Computed values

Al₃P₂As [Imm2, #44], (001) in-plane biaxial strain of +1.6% by PET-MAD-S 1.6 (machine-learned potential) -> energy relative to the unstrained cell 3.856 meV/atom, mean in-plane stress, positive in tension 1.788 GPa
ordered Hf₀.₅Ti₀.₅Si₂ [Amm2, #38] by AM05 (remark: doubtful: it includes the strain energy of another functional's geometry) -> formation energy -0.7 eV per atom
α-WC, using the WN cell parameters by GGA-PBEsol (remark: without LO-TO splitting) -> highest zone-center phonon frequency 631 cm⁻¹
Cd₂SiMoO₇ [Cm, #8], -3% axial strain along [010] at fixed cross-section by GGA-PBEsol -> uniaxial stress, positive in tension -3.243 GPa
NbTi₄N₅ [C2/m, #12] by LAK (remark: doubtful: it includes the strain energy of another functional's geometry) -> formation energy -1.7 eV per atom
Bi₂KRbO₄ [C2, #5] by SevenNet-0+D3(BJ) (machine-learned potential) -> lowest optical phonon at the zone centre (negative if imaginary) 60.11 cm⁻¹
Be4TeSe3 [P-43m] by HSE06@PBE -> calculated smallest direct gap 2.795 eV
AlGaNSb [Pmm2, #25] by GGA-PBEsol -> lattice constant a 3.136 Å, lattice constant b 4.033 Å, lattice constant c 5.820 Å, density 5.243 g/cm³, mean distance to the nearest neighbour 2.133 Å
Nb₂CaO₆ [Fm-3m, #225] by LDA -> mean electron effective mass 0.37 electron masses
GeRuSe4 [Cmmm], at 2 GPa by GGA-PBE -> longest distance from Ru to its first shell of neighbours 2.485 Å, change in volume -2.887 %
ordered In₀.₇₅Ga₀.₂₅P [Cm, #8], (100) in-plane biaxial strain of +0.5% by PET-MAD-S 1.6 (machine-learned potential) -> volume 24 Å³ per atom
Nb₂HfN₃ [P2/m, #10] by SCAN -> density of states within about 0.4 eV of the Fermi level 0.395 states/eV per atom
Mg3Zn3In4N8 [C2] by PBE0 -> calculated band gap 1.7 eV
TiSeTe [P-6m2, #187], (0001) in-plane biaxial strain of -1.5% by rev-vdW-DF2 -> lattice constant a 3.528 Å, lattice constant c 13.35 Å, density 5.870 g/cm³, mean distance to the nearest neighbour 2.676 Å, shortest distance from Ti to its first shell of neighbours 2.590 Å, longest distance from Ti to its first shell of neighbours 2.763 Å [experiment: unstrained TiSeTe (CdI2 type, P-3m1): density = 5.79 g/cm³ (X-ray diffraction)]
TiSO₅ [Pnma, #62] by r²SCAN -> volume 14 Å³ per atom [experiment: volume = 12.95 Å³/atom (298 K, diffraction)]
SrCr2Mn2O8 [C2/m] by PBE+U -> lattice constant a 13.13 Å, lattice constant b 3.024 Å, lattice constant c 9.403 Å, β of the conventional cell 130.4 °
tetragonal SnSrO₃ [I4/mcm, #140] by GGA-PBEsol -> volume 14 Å³ per atom [experiment: SnSrO3 (Pnma): volume = 13.07 Å³/atom (diffraction)]
AlY₃O₆ [R3, #146] by GW (G₀W₀@PBE) -> calculated smallest direct gap 6.278 eV
ordered Mg₀.₅Zn₀.₅Se [P3m1, #156] by r²SCAN -> lowest optical phonon at the zone centre (negative if imaginary) 55.94 cm⁻¹
Cs2O [P63/mmc] by r²SCAN -> volume 31 Å³ per atom [experiment: Cs2O (R-3m): volume = 33.10 Å³/atom (diffraction)]
In3GaAl2N6 [P3m1], -0.75% uniaxial strain along [1-100] by GGA-PBEsol -> lattice constant a 3.309 Å, lattice constant c 32.80 Å, density 5.867 g/cm³, mean distance to the nearest neighbour 1.976 Å, shortest distance from Ga to its first shell of neighbours 1.923 Å, longest distance from Ga to its first shell of neighbours 2.009 Å
InGdBa₂Se₅ [Cmc2₁, #36] by PBE+U -> calculated gap between filled and empty bands at the mesh's k-points, which can be wider than the band gap (0 if under 0.1 eV) 1.10 eV
ordered MoSe₀.₅Te₁.₅ [P3m1, #156], +1.6% [0001] uniaxial strain by LDA -> calculated band gap 0.6 eV
ordered In₀.₅Sc₀.₅N [I-42d, #122] by LDA -> calculated band gap 1.9 eV
Rh₃ErC [Pm-3m, #221] by HSE -> largest spin moment on one atom 3.004 μB
ordered Ge₀.₅Si₀.₅O₂ [Cmmm, #65] by GLLB-SC -> mean electron effective mass 0.38 electron masses
Fe₆ZrGe₆ [P6/mmm, #191], (11-20) in-plane biaxial strain of +1.2% by GGA-PBEsol -> density of states within about 0.4 eV of the Fermi level 0.998 states/eV per atom, spin polarisation near the Fermi level -35.78 %, largest spin moment on one atom 1.456 μB, energy relative to the unstrained cell 3.857 meV/atom, mean in-plane stress, positive in tension 3.768 GPa [experiment: unstrained Fe6ZrGe6 (P6/mmm): ordered moment = 1.96 μB (for Fe, 2 K, powder neutron diffraction)]
Rb2InAlSe4 [I-42m] by GGA-PBEsol -> bulk modulus 23 GPa
ReMo₂ZrS₈ [P3m1, #156] by PBE+D3(BJ) -> formation energy -0.9 eV per atom
ZrV2W3 [Cmmm] by SevenNet-l3i5 (machine-learned potential) -> shear modulus (Hill average) 45.53 GPa, Young's modulus (Hill average) 128.1 GPa
Zn2SSe [P3m1], +1.5% uniaxial strain along [11-20], other dimensions held by GGA-PBE -> mean distance to the nearest neighbour 2.400 Å, shortest distance from Zn to its first shell of neighbours 2.368 Å, longest distance from Zn to its first shell of neighbours 2.497 Å
ordered MnS₀.₅Se₀.₅ [P3m1, #156] by GGA-PBE (remark: not the ground state; doubtful: it includes the strain energy of another functional's geometry) -> formation energy -0.4 eV per atom